{"formula": "SnCa2GeSe4", "sg": "#10", "case": "-1.5% isotropic strain within the (001) plane", "xc": "hybrid DFT (HSE06)", "volume [Å³/atom]": 25.5}
{"formula": "KBr2", "sg": "#12", "case": "+3% isotropic strain within the (100) plane", "xc": "DFT (r2SCAN)", "remark": "without LO-TO splitting", "top optical phonon [cm-1]": 199}
{"formula": "GaCu5", "sg": "#65", "case": "+1% isotropic strain within the (001) plane", "xc": "DFT (r2SCAN)", "density of states within about 0.2 eV of the Fermi level [states/eV per atom]": 0.309, "energy relative to the unstrained cell [meV/atom]": 1.421, "mean in-plane stress, positive in tension [GPa]": 1.558}
{"formula": "GaAgC4N4", "sg": "#215", "xc": "DFT (r2SCAN)", "static permittivity": 3.2}
{"formula": "InZrLa2O", "sg": "#123", "xc": "MACE-MPA-0 (machine-learned potential)", "bulk modulus [GPa]": 76}
{"formula": "PdCs2F3Cl", "sg": "#38", "xc": "DFT-PBEsol", "remark": "doubtful", "mean electron mass [m_e]": 2.33}
{"formula": "InAg5", "sg": "#123", "xc": "DFT (r2SCAN)", "energy of formation [eV/atom]": 0.01}
{"formula": "Hf3BN2", "sg": "#71", "case": "-1.5% isotropic strain within the (001) plane", "xc": "HSE03", "volume [Å³/atom]": 12.1}
{"formula": "Zn2LaBaSi2", "sg": "#164", "xc": "r2SCAN+D3(BJ)-ATM+SOC", "volume [Å³/atom]": 24.3}
{"formula": "delafossite CuScO2", "sg": "#166", "xc": "hybrid DFT (HSE06)", "computed band gap [eV]": 3.63, "experiment": "optical gap = 3.88 eV (3-layer polytype, powder, UV-vis absorption spectra)"}
{"formula": "TlCs2Cl3", "sg": "#71", "case": "-0.75% isotropic strain within the (001) plane", "xc": "HSE06+BSE", "binding energy of the lowest direct exciton [eV]": 1.255, "energy of the lowest bright exciton [eV]": 3.838, "refractive index at 589 nm with excitons": 1.933}
{"formula": "HgNaSbS4", "sg": "#82", "xc": "DFT (r2SCAN)", "volume [Å³/atom]": 29.5}
{"formula": "PtLi2O3", "sg": "#12", "xc": "r2SCAN+D3(BJ)", "remark": "doubtful", "hole mass (harmonic mean over directions) [m_e]": 4.069}
{"formula": "CaSiTeO6", "sg": "#188", "case": "ε_[0001] = +4.5%, uniaxial", "xc": "SevenNet-0 (machine-learned potential)", "energy relative to the unstrained cell [meV/atom]": 9.461, "uniaxial stress, positive in tension [GPa]": 5.353}
{"formula": "delafossite CuInO2", "sg": "R-3m", "case": "-0.75% uniaxial strain along [11-20]", "xc": "hybrid DFT (HSE06)", "computed band gap [eV]": 1.71}
{"formula": "K4SiGeSb4", "sg": "#23", "xc": "DFT (LDA)", "computed band gap [eV]": 0.24}
{"formula": "ordered Sr0.5Ca0.5O", "sg": "#166", "xc": "PET-OMAD-S (machine-learned potential)", "bulk modulus [GPa]": 101}
{"formula": "CaPbF4", "sg": "#141", "xc": "DFT (r2SCAN)", "mean electron mass [m_e]": 0.92}
{"formula": "ordered Zn0.25Cd0.75S", "sg": "#215", "xc": "AM05", "energy of mixing from ZnS and CdS in the F-43m structure [meV/atom]": 10.28}
{"formula": "Ga2In2S3Se", "sg": "#8", "case": "+2% isotropic strain within the (100) plane", "xc": "r2SCAN+D3(BJ)", "longest distance from Ga to its first shell of neighbours [Å]": 2.620, "strain normal to the (100) plane [%]": -1.302}
{"formula": "BiSbTe2Cl2", "sg": "#6", "xc": "optB88-vdW", "remark": "without LO-TO splitting", "top optical phonon [cm-1]": 176}
{"formula": "Co2ZrLaGe2", "sg": "#164", "xc": "SevenNet-0 (machine-learned potential)", "elastic constant C44 [GPa]": 33.52, "Poisson's ratio (Hill average)": 0.348, "longitudinal speed of sound in a polycrystal [km/s]": 4.312, "transverse speed of sound in a polycrystal [km/s]": 2.080, "elastic Debye temperature [K]": 263.9}
{"formula": "TaGe2", "sg": "#180", "case": "at 5 gigapascals", "xc": "DFT (LDA)", "volume [Å³/atom]": 15.1, "experiment": "TaGe2 (P6222) at ambient pressure: volume = 15.79 Å³/atom (diffraction)"}
{"formula": "AlIn2NAs2", "sg": "#156", "xc": "vdW-DF-C09", "density of states within about 0.2 eV of the Fermi level [states/eV per atom]": 0.114}
{"formula": "GaInSTe", "sg": "#6", "xc": "DFT-PBEsol", "shortest distance from S to its first shell of neighbours [Å]": 2.334, "longest distance from S to its first shell of neighbours [Å]": 2.567}
{"formula": "AlGaBNAs2", "sg": "#8", "xc": "PET-MAD-S 1.6 (machine-learned potential)", "bulk modulus [GPa]": 93}
{"formula": "In2GeCl2Br2", "sg": "#71", "xc": "rVV10", "bulk modulus [GPa]": 27}
{"formula": "δ-Pd2Al3", "sg": "P-3m1", "xc": "SCAN", "volume [Å³/atom]": 15.6}
{"formula": "Mg3NSb", "sg": "Pm-3m", "xc": "DFT (r2SCAN)", "bulk modulus [GPa]": 88}
{"formula": "In2ZnLa3", "sg": "#123", "xc": "DFT-PBEsol", "density of states within about 0.2 eV of the Fermi level [states/eV per atom]": 0.869, "shear modulus (Hill average) [GPa]": 23.13, "Young's modulus (Hill average) [GPa]": 60.45, "elastic constant C11 [GPa]": 67.08, "elastic constant C12 [GPa]": 40.28, "elastic constant C13 [GPa]": 47.09}
{"formula": "Ga2InZnBa", "sg": "#44", "xc": "DFT (r2SCAN)", "energy of formation [eV/atom]": -0.45}
{"formula": "GaZn2W", "sg": "#123", "xc": "HSE12s+SOC", "density of states within about 0.2 eV of the Fermi level [states/eV per atom]": 0.450, "mean Fermi velocity [10⁵ m/s]": 5.010}